Simulation summary

Q: What does DFT (PBE) give for rock-salt TiN?
A: The elastic stiffness constant C44 is 168.1 GPa, the ν (Hill average) is 0.223, the aggregate compressional wave velocity VP is 9.957 km/s, the transverse sound velocity vt of the polycrystalline aggregate is 5.945 km/s and the θD^el is 922.2 K.
As measured, TiN (Fm-3m) has a C44 of 163 GPa (cubic), a Poisson's ratio of 0.23 (298 K), a longitudinal speed of sound of 9.4 km/s (Brillouin scattering), a transverse speed of sound of 5.72 km/s (Brillouin scattering) and a Debye temperature of 636 K (rock-salt (B1)).

Task: estimate the DFT (PBEsol) result for Cd4AsPCl2 [#1].
Answer: energy measured from that of the Pm ordering with an unlike-pair fraction of 46% -41.81 meV/atom

Q: What does HSE06@PBE give for Mg3SSe2 [#187]?
A: The calculated minimum direct band gap is 2.751 eV.

Q: What does PET-MAD-S 1.6 (machine-learned potential) give for wurtzite GaAs [#186]?
A: The mean atomic volume is 22.8 Å³/atom.
Experimentally, GaAs (F-43m) has a volume of 22.59 Å³/atom (diffraction).

Task: estimate the DFT (PBE) result for Na3Cl2I [#164] (+2.4% biaxial strain parallel to (0001)).
Answer: minimum optical phonon frequency ω_min at the Γ point (imaginary modes negative) 54.79 cm-1 and orientationally averaged electronic relative permittivity εr,∞ 2.803

Task: estimate the TPSS result for LiCrAsCl [P3m1] (remark: doubtful: it includes the strain energy of another functional's geometry).
Answer: E_f -0.71 eV per atom

Task: estimate the DFT (PBE) result for a sheet of MoWTe4.
Answer: ionization energy 4.12 eV

Task: estimate the HSE06@PBE result for a sheet of Ga4Te2SeS (remark: doubtful).
Answer: ionization energy 5.95 eV